indium nitride, -1.5% biaxial strain in the (0001) plane
functional: PBEsol
remark: without LO-TO splitting
maximum zone-center phonon frequency (no LO-TO splitting): 578 cm^-1
lab value: InN (F-43m): highest zone-centre phonon = 457 cm⁻¹ (film, Raman scattering)

NiFeTe₂ (P3̄m1, trigonal)
functional: SevenNet-0 (machine-learned potential)
formation energy per atom: -0.10 eV atom⁻¹

ordered FeS₀.₅Se₀.₅, freestanding sheet, +3% uniaxial strain along a shortest lattice vector
functional: PBE0
calculated energy gap: 0.00 eV

SnZn₂GeO₆ (R3, rhombohedral), +1.5% biaxial strain in the (10-10) plane, other dimensions held
functional: PBE
electron effective mass: 0.18 m_e

VTi₂HfO₈ (P2, monoclinic), +1.6% biaxial strain in the (010) plane
functional: PBEsol
net spin moment: 0.08 Bohr magnetons per atom

V₂InAgO₆ (P4/mmm, tetragonal)
functional: rSCAN
remark: doubtful: it includes the strain energy of another functional's geometry
formation energy per atom: -1.85 eV atom⁻¹

TaBiTe₄ (Pmn2₁, orthorhombic), +1.6% biaxial strain in the (001) plane, other dimensions held
functional: PBE+D3(BJ)
elastic strain energy: 3.555 meV per atom
average in-plane normal stress (+ tensile, − compressive): 1.274 GPa

Ga4AlAs5 (Imm2), -2.25% uniaxial strain along [100], other dimensions held
functional: PBEsol
calculated direct band gap: 0.705 eV
lab value: Al0.2Ga0.8As (alloy, F-43m): band gap = 1.76 eV (film, low temperature, -400 mV bias, photocurrent onset)

beta-gallium oxide (C2/m, monoclinic), +1% uniaxial strain along [010]
functional: PBE
calculated direct band gap: 1.944 eV
lab value: unstrained Ga2O3 (β, C2/m): smallest direct gap = 4.9 eV (ARPES)

ZnCdSSe (P3m1, trigonal), -1.2% uniaxial strain along [0001]
functional: Stillinger-Weber (force field)
volume: 23.7 A^3/atom

In4AlSb5 (Cm)
functional: PET-OMat-S (machine-learned potential)
Debye temperature derived from elastic moduli: 194.8 K

InLu3O6 (Pm)
functional: r2SCAN
mean first-shell distance at the Lu site: 2.245 angstrom

Pb₃Si₅C₄ (P3m1, trigonal), at 8 GPa
functional: LDA
average DOS within approximately ±0.4 eV of the Fermi level: 0.196 states/eV per atom

Mg2GaAl3O8 (Cm), +1.5% uniaxial strain along [010]
functional: PBEsol
elastic strain energy: 0.997 meV per atom
σ (uniaxial, tension positive): 2.235 GPa

ordered Zr₀.₇₅Hf₀.₂₅O₂ (P4̄m2, tetragonal)
functional: PBEsol
volume: 11.0 A^3/atom

magnesium orthogermanate (P3̄m1, trigonal), +1.6% uniaxial strain along [11-20], other dimensions held
functional: r2SCAN
mean nearest-neighbour distance: 1.853 angstrom
smallest first-neighbour distance of oxygen: 1.739 angstrom
maximum first-shell bond length around oxygen: 1.785 angstrom

Mg3Ag2S4 (P-43m)
functional: PBE+D3(BJ)
elastic stiffness coefficient c44: 10.63 GPa
Poisson's ratio (Hill): 0.399
longitudinal acoustic velocity (polycrystalline average): 4.482 km s⁻¹
S-wave velocity of the polycrystalline material: 1.840 km s⁻¹
Debye temperature derived from elastic moduli: 220.2 K

ordered Si₁.₅Ge₀.₅C (Imm2, orthorhombic), -1.5% biaxial strain in the (001) plane
functional: PBEsol
average DOS within approximately ±0.2 eV of the Fermi level: 0.132 states/eV per atom
elastic strain energy: 5.410 meV per atom
average in-plane normal stress (+ tensile, − compressive): -4.456 GPa

NbBiBa₂O₆ (Amm2, orthorhombic)
functional: PBE
calculated direct band gap: 1.177 eV
lab value: NbBiBa2O6 (double perovskite, R-3): smallest direct gap = 3.24 eV (film, UV-vis transmission and reflection)

Ni5BiAs (Fd-3m)
functional: PBE
maximum atom-resolved spin moment: 0.000 μB

In4AsSb3 (P-4m2), at 1 GPa
functional: PBE
relative change in volume ΔV/V_0: -2.345 %

LuOs3B2 (P6/mmm), -0.8% biaxial strain in the (10-10) plane
functional: PBEsol
average DOS within approximately ±0.2 eV of the Fermi level: 0.491 states/eV per atom
elastic strain energy: 2.437 meV per atom
average in-plane normal stress (+ tensile, − compressive): -3.768 GPa

ordered Sn₀.₅Si₀.₅C (R3m, rhombohedral), +2.4% biaxial strain in the (0001) plane
functional: PET-OMAD-S (machine-learned potential)
lowest q = 0 optical phonon frequency ν_opt (minus sign if imaginary): 158.9 cm^-1

ordered MnSe₀.₅Te₀.₅ (P6̄m2, hexagonal), -1.2% uniaxial strain along [0001]
functional: PBEsol
net spin moment: 0.00 Bohr magnetons per atom

Li6NBr3 (Fm-3m)
functional: PBEsol
lattice parameter a: 8.879 angstrom
theoretical density: 2.802 g cm⁻³
mean nearest-neighbour distance: 2.207 angstrom
lab value: a = 8.928 Å (powder X-ray diffraction)

AgNiGaF6 (P-31c)
functional: PBE+U
volume: 12.7 A^3/atom

Ga2SeTe2, sheet, on the lattice of Sc2SeTe2
functional: PBE
average DOS within approximately ±0.2 eV of the Fermi level: 0.438 states/eV per atom

Cd4HgS5 (Imm2)
functional: HSE06@PBE
calculated energy gap: 1.66 eV

NiPtSi₂ (Pmn2₁, orthorhombic), +0.8% biaxial strain in the (100) plane
functional: PBE
volume: 14.0 A^3/atom

L12-ordered CuAu₃, +1.5% biaxial strain in the (001) plane
functional: r2SCAN
volume: 16.3 A^3/atom
lab value: unstrained CuAu3 (Pm-3m): volume = 17.07 Å³/atom (diffraction)

Al₃Ga₂YN₆ (Cm, monoclinic)
functional: PET-OMat-S (machine-learned potential)
formation energy per atom: -1.06 eV atom⁻¹

HfW2MoN4 (P3m1), +4.5% shear strain between [1-100] and [11-20]
functional: PBE
average DOS within approximately ±0.2 eV of the Fermi level: 0.365 states/eV per atom
elastic strain energy: 11.77 meV per atom
tangential stress: 7.857 GPa